With r2SCAN, we obtain for ZrTaB4 (P6/mmm) (2 + 2 superlattice) a volume of 9.7 A^3/atom. Calculations on Al5GaAg (P4/mmm, no. 123) with r2SCAN yield a volume of 17.5 A^3/atom. Calculations on Mo2HfO (Cmmm, no. 65) with PBEsol yield a volume of 14.2 A^3/atom. With SevenNet-0 (machine-learned potential), we obtain for TaScBa2O6 (P4/mmm, no. 123) a volume of 14.4 A^3/atom. Calculations on ordered Cd0.25Zn0.75Se0.75Te0.25 (Cm, no. 8) (under uniaxial strain of +3% in the [001] direction) with LDA yield a volume of 24.8 A^3/atom. With rVV10, we obtain for ScTeBr (C2/m) a volume of 34.9 A^3/atom. With PET-MAD-S 1.6 (machine-learned potential), we obtain for BeTe (F-43m, no. 216) (under uniaxial strain of -0.5% in the [001] direction) a volume of 22.6 A^3/atom. Calculations on NaNO2 (Imm2, no. 44) with PBEsol yield a volume of 13.3 A^3/atom. Experiment gives it a volume of 13.83 Å³/atom (diffraction). Calculations on PbSn2Si (I-42d, no. 122) with HSE06 yield a volume of 32.0 A^3/atom. Calculations on beta-Sn (I41/amd) (+1.6% biaxial strain in the (100) plane) with MACE-MPA-0 (machine-learned potential) yield a volume of 28.8 A^3/atom. Experiment gives unstrained Sn (I41/amd) a volume of 27.05 Å³/atom (diffraction). Calculations on KNS3 (R3m, no. 160) with r2SCAN yield a volume of 24.2 A^3/atom. Calculations on Ruddlesden–Popper Ta2SrK2O7 (P = 6 GPa) with PBEsol yield a volume of 13.6 A^3/atom. As measured, Ta2SrK2O7 (I4/mmm) at ambient pressure has a volume of 14.42 Å³/atom (diffraction).